formula & symmetry & functional & a [Å] & b-axis length [Å] & lattice parameter c [Å] & lab value \\
\hline
eta-AuSn$_{4}$ & Ccce & r²SCAN & 6.577 & 11.854 & 6.538 & a = 6.516 Å (298 K, Bond X-ray diffractometry, on the paper's own axes) \\